PBEsol run on Al2NiCo (No. 123) finished: electronic DOS in a window of about ±0.2 eV centered on the Fermi energy = 0.566 states/eV per atom, ⟨v_F⟩ = 3.551 10⁵ m/s
optB88-vdW run on TaHfS2Se2 (No. 6), two-dimensional crystal, 1 layer finished: electronic DOS in a window of about ±0.2 eV centered on the Fermi energy = 0.375 states/eV per atom
PBE run on Tl (P63/mmc), (0001) surface, 13.9 Å film finished: electronic DOS in a window of about ±0.2 eV centered on the Fermi energy = 0.532 states/eV per atom
LDA run on rutile VO2 (No. 136) (remark: doubtful) finished: electronic DOS in a window of about ±0.2 eV centered on the Fermi energy = 0.815 states/eV per atom
r²SCAN+D3(BJ) run on WNbS2Te2 (No. 8), two-dimensional crystal, 1 layer finished: electronic DOS in a window of about ±0.2 eV centered on the Fermi energy = 0.586 states/eV per atom
PBEsol run on delafossite CoPdO2 (No. 166) (remark: doubtful) finished: electronic DOS in a window of about ±0.2 eV centered on the Fermi energy = 0.225 states/eV per atom
WC run on Cr (No. 229) finished: electronic DOS in a window of about ±0.2 eV centered on the Fermi energy = 0.701 states/eV per atom, ⟨v_F⟩ = 5.340 10⁵ m/s
PBEsol run on BaCr2As2 (I4/mmm) (remark: not the ground state) finished: electronic DOS in a window of about ±0.2 eV centered on the Fermi energy = 0.873 states/eV per atom, spin polarization near the Fermi level = 3.67 %, maximum local spin moment = 1.716 Bohr magnetons [experiment: ordered moment 1.88 μB (ThCr2Si2 type tetragonal, for Cr, 2 K, powder neutron diffraction)]
LDA run on Mo3W(010) surface (No. 65), 4.4 Å film (remark: doubtful) finished: electronic DOS in a window of about ±0.2 eV centered on the Fermi energy = 1.071 states/eV per atom
LDA run on Mo2Ti2CN(100) surface (No. 119), 4.2 Å film finished: electronic DOS in a window of about ±0.2 eV centered on the Fermi energy = 0.814 states/eV per atom
PBEsol run on GaAlPSb (R3m), (11-20) surface, 6.2 Å film (remark: doubtful) finished: electronic DOS in a window of about ±0.2 eV centered on the Fermi energy = 0.123 states/eV per atom
PBE run on B2 AlRh(110) surface, 8.5 Å film finished: electronic DOS in a window of about ±0.2 eV centered on the Fermi energy = 0.423 states/eV per atom
r²SCAN+rVV10 run on InSb3Te6 (No. 8) (remark: doubtful) finished: electronic DOS in a window of about ±0.2 eV centered on the Fermi energy = 0.062 states/eV per atom
PBE+D3(BJ) run on SbTaSe4 (No. 8), two-dimensional crystal, 1 layer finished: electronic DOS in a window of about ±0.2 eV centered on the Fermi energy = 0.283 states/eV per atom
RPBE run on NiLaBN(001) surface (No. 129), 7.5 Å film finished: electronic DOS in a window of about ±0.2 eV centered on the Fermi energy = 0.624 states/eV per atom
r2SCAN run on GaMoAs(100) surface (No. 107), 6.6 Å film finished: electronic DOS in a window of about ±0.2 eV centered on the Fermi energy = 0.701 states/eV per atom
PBE run on Si5C2Ge3(100) surface (No. 119), 5.4 Å film finished: electronic DOS in a window of about ±0.2 eV centered on the Fermi energy = 0.403 states/eV per atom
MS2 run on 4H-Ag(0001) surface (No. 194), 16.3 Å film finished: electronic DOS in a window of about ±0.2 eV centered on the Fermi energy = 0.293 states/eV per atom
LDA run on Pb2W (No. 180) finished: electronic DOS in a window of about ±0.2 eV centered on the Fermi energy = 0.732 states/eV per atom
PBE run on Hf2Nb3 (Fmmm) finished: electronic DOS in a window of about ±0.2 eV centered on the Fermi energy = 1.586 states/eV per atom
PBEsol run on NiFe2O3, (001)-oriented film, about 13 Å thick, with Cu for the outermost Fe finished: electronic DOS in a window of about ±0.2 eV centered on the Fermi energy = 0.538 states/eV per atom, spin polarization near the Fermi level = -32.55 %, maximum local spin moment = 3.686 Bohr magnetons
PBEsol run on IrCo2Pt (I-4m2) finished: electronic DOS in a window of about ±0.2 eV centered on the Fermi energy = 1.455 states/eV per atom, ⟨v_F⟩ = 2.687 10⁵ m/s, spin polarization near the Fermi level = -6.51 %, maximum local spin moment = 1.605 Bohr magnetons
PBEsol run on TiWAsP (Imm2), (010) surface, 9.9 Å film finished: electronic DOS in a window of about ±0.2 eV centered on the Fermi energy = 0.507 states/eV per atom
PBE run on WSi2, (110) film, about 11 Å thick, with Mo for the outermost W finished: electronic DOS in a window of about ±0.2 eV centered on the Fermi energy = 0.428 states/eV per atom
r²SCAN+rVV10 run on FeLiP(100) surface (No. 129), 9.2 Å film (remark: doubtful) finished: electronic DOS in a window of about ±0.2 eV centered on the Fermi energy = 0.545 states/eV per atom
PBEsol run on MnNa2N2(11-20) surface (No. 164), 5.9 Å film (remark: doubtful) finished: electronic DOS in a window of about ±0.2 eV centered on the Fermi energy = 0.364 states/eV per atom, spin polarization near the Fermi level = -43.07 %, maximum local spin moment = 1.834 Bohr magnetons
r2SCAN run on Mo2WTa2(100) surface (No. 12), 19.4 Å film finished: electronic DOS in a window of about ±0.2 eV centered on the Fermi energy = 0.559 states/eV per atom
BLYP run on NiFeB2(010) surface (No. 31), 15.3 Å film finished: electronic DOS in a window of about ±0.2 eV centered on the Fermi energy = 0.789 states/eV per atom
r2SCAN run on alpha-MoB2(10-11) surface (No. 191), 10.2 Å film finished: electronic DOS in a window of about ±0.2 eV centered on the Fermi energy = 0.346 states/eV per atom
r2SCAN run on VTiGe4(110) surface (No. 22), 6.4 Å film finished: electronic DOS in a window of about ±0.2 eV centered on the Fermi energy = 0.507 states/eV per atom
PW91 run on rock-salt TiN(001) surface (No. 225), 10.6 Å film finished: electronic DOS in a window of about ±0.2 eV centered on the Fermi energy = 0.435 states/eV per atom
LDA run on TiSi(100) surface (No. 65), 9.0 Å film finished: electronic DOS in a window of about ±0.2 eV centered on the Fermi energy = 0.776 states/eV per atom